{"compound": "Sr2CuTeO6", "space_group": "I4/m", "method": "r2SCAN", "computed bandgap [eV]": 1.14}
{"compound": "Ca5Pb2S2I10", "space_group": "P3m1", "method": "HSE06", "computed bandgap [eV]": 2.27}
{"compound": "CeCo2P4", "space_group": "I4/mmm", "method": "r2SCAN", "computed bandgap [eV]": 0.00}
{"compound": "NbS2I2", "space_group": "C2/m", "method": "HSE06+D3", "computed bandgap [eV]": 2.09}
{"compound": "Cs2MoO(P2O7)", "space_group": "Pba2", "method": "r²SCAN+U", "computed bandgap [eV]": 1.71}
{"compound": "Sr2TaN3", "space_group": "C2/c", "method": "r2SCAN", "computed bandgap [eV]": 2.90}
{"compound": "Cs3HgBr5", "space_group": "I4/mcm", "method": "HSE06", "computed bandgap [eV]": 3.55}
{"compound": "vacancy-ordered double perovskite K2PdCl6", "space_group": "Fm-3m", "method": "DD-r²SCANH with spin-orbit coupling", "computed bandgap [eV]": 3.08}
{"compound": "FrCuNpTe3", "space_group": "Cmcm", "method": "HSE06", "computed bandgap [eV]": 1.01}
{"compound": "ZnAl2Sb2Te", "space_group": "Cm", "method": "HSEsol", "computed bandgap [eV]": 1.37}
{"compound": "Li2YPd2As2", "space_group": "R-3m", "method": "r2SCAN", "computed bandgap [eV]": 0.00}
{"compound": "KPd3Te3", "space_group": "P31m", "method": "r²SCAN+rVV10", "computed bandgap [eV]": 0.00}
{"compound": "orthorhombic Cu2GeSe3", "method": "HSE06", "computed bandgap [eV]": 0.15, "measured": "band gap = 0.78 eV"}
{"compound": "BaCoOS", "space_group": "Cmcm", "method": "r2SCAN", "computed bandgap [eV]": 1.30, "measured": "band gap = 1.3 eV (single crystal, 295 K, optical conductivity from reflectance)"}
{"compound": "ThPtIn", "space_group": "Pnma", "method": "r2SCAN", "computed bandgap [eV]": 0.00}
{"compound": "Tl2NiMnO6", "space_group": "P2_1/c", "method": "PBE", "computed bandgap [eV]": 0.09}
{"compound": "Nowotny–Juza LiZnP", "system": "start: r²SCAN", "method": "GW (G₀W₀@r²SCAN)", "computed bandgap [eV]": 2.13, "measured": "band gap = 2.04 eV (optical measurement at room temperature)"}
{"compound": "NaAuTe2", "space_group": "P4/mbm", "method": "HSEsol", "computed bandgap [eV]": 0.85}
{"compound": "GdNi4In", "space_group": "F-43m", "method": "r2SCAN", "computed bandgap [eV]": 0.00}
{"compound": "Cr3V2O10", "space_group": "P1", "method": "r²SCAN+U", "computed bandgap [eV]": 0.12}
{"compound": "Rb2Cu2TiS4", "space_group": "P4_2/mcm", "method": "r²SCAN+rVV10", "computed bandgap [eV]": 1.81, "measured": "optical gap = 2.19 eV (at an unstated temperature, from optical measurements)"}
{"compound": "KCrO2", "space_group": "P6_3mc", "method": "PBE", "computed bandgap [eV]": 1.89}
{"compound": "Li7MoTc5O24", "space_group": "Pmn2_1", "method": "HSE06", "computed bandgap [eV]": 3.67}
{"compound": "La2CoO2Se2", "space_group": "P4_2/nmc", "method": "r2SCAN", "computed bandgap [eV]": 1.12}
{"compound": "Ag2FeI4", "space_group": "I-42m", "method": "r²SCAN+rVV10", "computed bandgap [eV]": 0.58}
{"compound": "AsOCl3", "space_group": "Pnma", "method": "r²SCAN+D4", "computed bandgap [eV]": 3.34}
{"compound": "LiIrTl2H6", "space_group": "P-3m1", "method": "HSE06", "computed bandgap [eV]": 2.47}
{"compound": "K2PtS2", "space_group": "Immm", "method": "HSE06", "computed bandgap [eV]": 2.41}
{"compound": "ScF3", "space_group": "Pm-3m", "method": "HSE06", "computed bandgap [eV]": 8.80}
{"compound": "rock-salt HfC", "system": "NM calculation", "method": "r2SCAN", "computed bandgap [eV]": 0.00}
{"compound": "Li4CoFe3O8", "space_group": "P-4m2", "method": "r²SCAN+U", "computed bandgap [eV]": 0.71}
{"compound": "BaYO(BO3)", "space_group": "P-6m2", "method": "HSE06", "computed bandgap [eV]": 5.68}